According to revTPSS, Sc2GeTe in R3m has a density of states within about 0.2 eV of the Fermi level of 0.298 states/eV per atom, a mean Fermi velocity of 4.080 10⁵ m/s and an energy relative to the P63/mmc structure of 89.31 meV/atom.

At the PBEsol level, CN2Ta3V3 in P3m1 shows a lowest optical phonon at the zone centre (negative if imaginary) of 60.74 cm⁻¹, a resistivity from phonons at 300 K (in the basal plane) of 23.31 μΩ cm, a resistivity from phonons at 300 K (along c) of 21.30 μΩ cm, an electron-phonon coupling constant λ of 0.361 and an electrons' mean free path at 300 K of 5.864 nm.

At the HSE06 level, Ca3N6W2 in I4/mmm (-2.4% biaxial strain in the (001) plane) shows a density of states within about 0.4 eV of the Fermi level of 0.057 states/eV per atom, an energy relative to the unstrained cell of 18.23 meV/atom and a mean in-plane stress, positive in tension of -9.162 GPa.

At the MACE-MPA-0 (machine-learned potential) level, Au3P2 in P-4m2 shows a formation energy of 0.24 eV/atom.

According to PET-OMAD-S (machine-learned potential), ZrGaSi2 in I4/mmm has a bulk modulus of 124 GPa.

At the PBEsol+D3 level, AgF5GaRb in Pmmm shows a mean electron effective mass of 0.58 m_e.

At the MACE-MPA-0 (machine-learned potential) level, HgMg4Te5 in R3m shows a volume of 35.0 Å³/atom.

At the r2SCAN level, Fe3Ge in Fm-3m (+2% biaxial strain in the (110) plane) (remark: without LO-TO splitting) shows a highest zone-center phonon frequency of 294 cm-1.

According to HSE06, AlAs3B2 in I-4m2 has a calculated smallest direct gap of 1.444 eV.

According to PBEsol, AsHf2PRh2 in P-4m2 has a hole mass (harmonic mean over directions) of 0.293 m_e, a shear modulus (Hill average) of 60.06 GPa, a Young's modulus (Hill average) of 161.5 GPa, an elastic constant C11 of 263.1 GPa and an elastic constant C12 of 112.0 GPa.

When GeO4Zn2 (hexagonal, R-3) is measured, the density is 4.82 g/cm³. According to r2SCAN, GeO4Zn2 in Pbam has a density of 6.451 g/cm³, a mean distance to the nearest neighbour of 1.921 Å, a lattice constant a of 4.997 Å, a lattice constant b of 9.512 Å, a lattice constant c of 2.896 Å and a mean distance from the Ge site to its 6 nearest neighbours of 1.907 Å.

At the PBEsol level, CuGa2PtTi2 in P-6m2 shows a lowest optical phonon at the zone centre (negative if imaginary) of 81.19 cm⁻¹.

At the PBEsol level, AlIn4PSb4 in R3m shows a volume of 31.6 Å³/atom.

According to PET-OMat-S (machine-learned potential), Zr2TiNiSi4 in Pm has a formation energy of -0.62 eV/atom.

At the HSE06 level, Au5In in C2/m (remark: without LO-TO splitting) shows a highest zone-center phonon frequency of 145 cm-1.

At the PET-MAD-S 1.6+D3(BJ) (machine-learned potential) level, CaCsFH2 in P4/mmm shows a bulk modulus of 32 GPa.

At the PBEsol level, In2N6Sc3Y in P3m1 (+3% biaxial strain in the (10-10) plane) shows a volume of 12.7 Å³/atom.

At the PBEsol level, AlBN2 in P3m1 shows a volume of 8.2 Å³/atom.

At the HISS level, Na2SrSiO4 in I-42m shows an elastic Debye temperature of 412.8 K.

According to PBEsol, CaNPt in P4_2/mmc (+1.5% biaxial strain in the (110) plane) has a lowest optical phonon at the zone centre (negative if imaginary) of 58.80 cm⁻¹.

According to LDA, C3Ge4Sn in P3m1 has a density of states within about 0.2 eV of the Fermi level of 0.188 states/eV per atom.

According to PET-MAD-S 1.6 (machine-learned potential), AgKSe in P4/nmm has a formation energy of -0.82 eV/atom.

At the MACE-MPA-0 (machine-learned potential) level, Co3ZnC in Pm-3m shows a lowest optical phonon at the zone centre (negative if imaginary) of 126.2 cm⁻¹.

At the HSE06 level, Ag4CaPd in F-43m (-1% biaxial strain in the (111) plane) shows a density of states within about 0.2 eV of the Fermi level of 0.248 states/eV per atom, an energy relative to the unstrained cell of 1.623 meV/atom and a mean in-plane stress, positive in tension of -1.393 GPa.

According to PET-MAD-S 1.6+D3(BJ) (machine-learned potential), Ga6N5P in P31m has an elastic constant C44 of 77.86 GPa, a Poisson's ratio (Hill average) of 0.266, a Vickers hardness (empirical estimate) of 13.97 GPa, a longitudinal speed of sound in a polycrystal of 7.103 km/s, a transverse speed of sound in a polycrystal of 4.008 km/s and an elastic Debye temperature of 572.2 K.

According to r2SCAN, GeSi5Sn2 in P-42m (+4.5% uniaxial strain along [110], other dimensions held) (remark: doubtful: the gap is so narrow that the bands may be crossed or inverted) has a calculated smallest direct gap of 0.190 eV.

According to SevenNet-0 (machine-learned potential), AlAuTa in P-62m has an elastic constant C44 of 30.23 GPa, a Poisson's ratio (Hill average) of 0.442, a longitudinal speed of sound in a polycrystal of 3.553 km/s, a transverse speed of sound in a polycrystal of 1.142 km/s and an elastic Debye temperature of 150.8 K.

When CaWO4 (I41/a) is measured, the volume is 13.03 Å³/atom (diffraction). According to r2SCAN, CaWO4 in I41/a has a volume of 13.0 Å³/atom.

At the PBEsol level, BaPdCuGa in R3m shows a formation energy of -0.45 eV/atom.

At the PBEsol level, MgZnSeTe in R3m shows a volume of 27.2 Å³/atom.

According to WC, BeMg2Te3 in Cc has a mean electron effective mass of 0.16 m_e.

According to PBEsol, Na2MgSnSe4 in I-4 (at 1 GPa) (remark: doubtful: it relaxed to a cell whose proportions differ from the given one's by over 8%; without LO-TO splitting) has a highest zone-center phonon frequency of 317 cm-1.